DFT results

monoclinic SnSc4SbTe2 [P2/m] / r2SCAN-L / DOS near EF (about ±0.2 eV): 0.353 states/eV per atom
tetragonal Ru4WTi5 [P4/mmm], pressurized to 8 GPa / WC / DOS near EF (about ±0.2 eV): 0.466 states/eV per atom
triclinic CuY3Se6 [P-1], +1% [001] uniaxial strain / GGA-PBEsol / DOS near EF (about ±0.2 eV): 0.224 states/eV per atom / elastic strain energy: 0.439 meV atom⁻¹ / σ_uniaxial (tensile > 0): 0.537 GPa
CuSnO2 [Imma] / DFT-LDA (remark: not the ground state) / DOS near EF (about ±0.2 eV): 0.593 states/eV per atom / highest spin magnetic moment among all atomic sites: 0.000 Bohr magnetons
hexagonal In2PtLu6 [P-62m] / r2SCAN meta-GGA / DOS near EF (about ±0.2 eV): 1.043 states/eV per atom
TiMn2S6 [C2/m], at 2 GPa / r2SCAN+rVV10 / DOS near EF (about ±0.2 eV): 0.062 states/eV per atom / near-EF spin polarization: 5.95 % / highest spin magnetic moment among all atomic sites: 3.080 Bohr magnetons
orthorhombic Ta3TiB4 [Pmm2], +2.4% [001] uniaxial strain / GGA-PBEsol / DOS near EF (about ±0.2 eV): 0.240 states/eV per atom / elastic strain energy: 8.826 meV atom⁻¹ / σ_uniaxial (tensile > 0): 10.45 GPa
hexagonal dicobalt boride (Co2B) [P63/mmc], at the lattice parameters of Pt2B / SCAN / DOS near EF (about ±0.2 eV): 0.681 states/eV per atom / near-EF spin polarization: -49.46 % / highest spin magnetic moment among all atomic sites: 1.517 Bohr magnetons [experimental value: unstrained Co2B (tetragonal CuAl2-type, I4/mcm): ordered moment = 0.8 μB (for Co)]
orthorhombic Sn3Sc4Ge [Pmm2], -3% [001] uniaxial strain / mBEEF / DOS near EF (about ±0.2 eV): 0.562 states/eV per atom
tetragonal Ga4SrGe3 [P4/mmm] / LAK / DOS near EF (about ±0.2 eV): 0.426 states/eV per atom
trigonal Os2Mo3V4 [P-3m1], pressurized to 8 GPa / r2SCAN meta-GGA / DOS near EF (about ±0.2 eV): 0.556 states/eV per atom
tetragonal CSi7 [P-4m2] / GGA-PBEsol / DOS near EF (about ±0.2 eV): 0.058 states/eV per atom
Ta4IrZn3 [Pmmm] / r2SCAN meta-GGA / DOS near EF (about ±0.2 eV): 0.448 states/eV per atom
Nb6FeSb2 [P-62m] / AM05 / DOS near EF (about ±0.2 eV): 0.738 states/eV per atom
Ag2S3 [R-3m] / rVV10 / DOS near EF (about ±0.2 eV): 0.534 states/eV per atom
monoclinic VTi3B4 [Cm], +0.75% [100] uniaxial strain / TM / DOS near EF (about ±0.2 eV): 0.478 states/eV per atom